Computed values

[WC] CoSb₂O₆ (P-31m, no. 162) (remark: not the ground state): largest spin moment on one atom = 2.595 μB; vs experimental value: CoSb2O6 (P42/mnm): ordered moment 3.3 μB (powder, for Co, neutron diffraction)
[HSE06] CoIrLaO₆ (P312, no. 149), (11-20) slab, film thickness 10.1 Å (remark: doubtful): largest spin moment on one atom = 2.183 μB
[PBEsol+U] Mn₃Cr₃O₈ (C2/m, no. 12) (remark: not the ground state): largest spin moment on one atom = 4.627 μB
[vdW-DF2] perovskite TiYO₃ (Pnma, no. 62): largest spin moment on one atom = 0.802 μB; vs experimental value: ordered moment 0.77 μB (powder, for Ti, low temperature, neutron diffraction)
[r2SCAN+rVV10] CoFeNiO4 (Imma): largest spin moment on one atom = 3.784 μB
[HSE12s] CsSc3Cu2Te6 (C2/m), neutral Sc-on-Te antisite (next to 3 Cu and 2 Sc), 36-atom cell: largest spin moment on one atom = 0.797 μB
[HSE06] Ga₃Mn₂ (P4/m, no. 83), (110) slab, film thickness 8.5 Å: largest spin moment on one atom = 4.349 μB
[optB88-vdW] BiIn₂IrO₈ (Cmmm, no. 65), (010) slab, film thickness 3.5 Å (remark: not the ground state): largest spin moment on one atom = 0.816 μB
[GGA-PBEsol] CoScCs₂Br₆ (P-3m1, no. 164), (10-10) slab, film thickness 6.6 Å: largest spin moment on one atom = 1.859 μB
[HISS] Ni₅Pd₄Fe₄, (100) surface slab, film thickness ~9 Å, plane indexed on the ordered lattice, Pt replacing the outermost Fe atoms: largest spin moment on one atom = 3.501 μB
[GGA-PBEsol] rosiaite-type MnSb₂O₆, (11-20) slab, film thickness 7.8 Å: largest spin moment on one atom = 4.201 μB
[GGA-PBEsol] LiLa2MoO6 (P21/c), neutral O vacancy (site 3 of 3), 40-atom cell (remark: doubtful: two programs disagree under PBEsol): largest spin moment on one atom = 1.010 μB
[MS1] Mg2MnGaN4 (Pmn21), (110) surface, 8.5 Å film: largest spin moment on one atom = 1.704 μB
[r²SCAN] monoclinic wolframite-type CuWO4 (P2/c), (010) surface, 5.5 Å film (remark: not the ground state): largest spin moment on one atom = 0.685 μB
[rVV10] PtVTiSe₆ (Cm, no. 8), 2D form, 1L: largest spin moment on one atom = 1.078 μB
[HSE06] RuRb₂I₆ (Fm-3m, no. 225): largest spin moment on one atom = 1.720 μB
[HSE06] CrSiTe3 (R-3): largest spin moment on one atom = 3.441 μB; vs experimental value: ordered moment 2.86 μB (layered rhombohedral, single crystal, for Cr, 2 K, dc magnetization)
[WC] rhombohedral FeBiO₃: largest spin moment on one atom = 3.755 μB; vs experimental value: ordered moment 3.9 μB (for Fe, give or take 0.2, including the spin that spreads onto neighbouring oxygen, at 5 K, by inelastic neutron scattering, on a single crystal)
[HSE06] Ga₃FeMg₂ (Cmcm, no. 63), (010) slab, film thickness 8.5 Å (remark: doubtful: the result may have an error that comes from the set-up or the analysis): largest spin moment on one atom = 2.983 μB
[r²SCAN] CuAg₂Co (R3m, no. 160), (11-20) slab, film thickness 5.4 Å: largest spin moment on one atom = 2.078 μB
[HSE12] Rb2NaMnF6, (100) film, about 12 Å thick: largest spin moment on one atom = 3.483 μB
[LDA] SnCoCu₄SiS₇ (P1, no. 1) (remark: not the ground state): largest spin moment on one atom = 1.923 μB
[mBEEF] AlMnGe (Pnma, no. 62), (100) slab, film thickness 12.4 Å: largest spin moment on one atom = 3.840 μB
[r2SCAN+SOC] NbGdO₄ (I4₁/a, no. 88), (101) slab, film thickness 4.7 Å: largest spin moment on one atom = 6.726 μB, largest orbital moment on one atom, in size = 0.002 μB
[AM05] α-NiMoO4 (C2/m): largest spin moment on one atom = 1.490 μB; vs experimental value: ordered moment 1.62 μB (for Ni, 1.5 K, neutron powder diffraction)
[HSE03] 2H-VSe₂, 2D form, 2 ML: largest spin moment on one atom = 1.344 μB
[v2-sregTM] PuO₂ (Fm-3m, no. 225): largest spin moment on one atom = 4.140 μB
[GGA-PBEsol] MnSrCs₂Br₆ (P-3m1, no. 164), (10-10) slab, film thickness 20.0 Å: largest spin moment on one atom = 4.475 μB
[TM] NiMnNa₂O₄ (P2/m, no. 10): largest spin moment on one atom = 2.754 μB
[HSE06] Fe2P2O7 (P21/c), (010) surface, 14.7 Å film: largest spin moment on one atom = 3.605 μB
[HISS] SnMn₂S₆ (C2/m, no. 12), 2D form, 1L: largest spin moment on one atom = 3.605 μB
[TM] Sn₂Mn₃S₂ (R-3m, no. 166): largest spin moment on one atom = 1.747 μB